Computed values

Crystal, Symmetry, lab value, Theory, Calculated E_gap [eV]
Ge6W8Mo3As6Te5Se2S15, P3, -, DFT-HSE06, 0.80
NaLi2In3Se3S3, P31m, -, DFT-r2SCAN, 1.80
Bi4Sc3ThAc2Sb2, C2/m, -, DFT-r2SCAN, 0.00
SnAs2Te4, R-3m, -, DFT-HSE06, 0.42
CaSbS2F, Pca21, -, DD-r2SCANH with spin-orbit coupling, 1.52
Ga3P2Se, P-3m1, -, r2SCAN+rVV10, 0.49
Be2W2SiC4, R-3m, -, DFT-HSE06, 0.00
TaZrONS2, P2_1, -, DFT-HSE06, 2.78
K2CdGeTeSeS2, Cm, -, r2SCANh, 2.62
KMgPO4, Pna21, -, DD-r2SCANH, 9.18
tetragonal perovskite barium titanate, -, band gap 3.2 eV (tetragonal), G0W0 with spin-orbit coupling, 3.52
Be4MgTe4S, R3m, -, r2SCAN+rVV10, 2.31
VSrNaSiO6, F-43m, -, G0W0 with spin-orbit coupling, 2.13
Cd2Si3Se7S, Cm, -, DFT-HSE06, 2.67
ordered Sn0.75Ge0.25S, R3, "Sn0.75Ge0.25S (Pnma): band gap 1.27 eV (nanostructure, diffuse reflectance)", r2SCANh, 2.03
Cd5MgCa2BaAsP5, Cm, -, DFT-r2SCAN, 1.28
Cd2MgSb6, I4_122, -, DFT-HSE06, 0.52
nitrosonium tetrafluoroborate, P2_12_12_1, -, DFT-HSE06, 5.18
Ti2GeO6, Pnnm, -, DFT-r2SCAN, 2.07
Be2ZnHgTe4, I-4, -, DFT-HSE06, 2.14
NbKO2, P6_3/mmc, -, DFT-HSE06, 1.81
Mg2Bi3Sb3O14, P1, -, DFT-r2SCAN, 3.06
MgCd2Sb2, P42/nmc, -, DFT-HSE06, 0.55
Si2CS2, I-4m2, -, DFT-HSE06, 1.46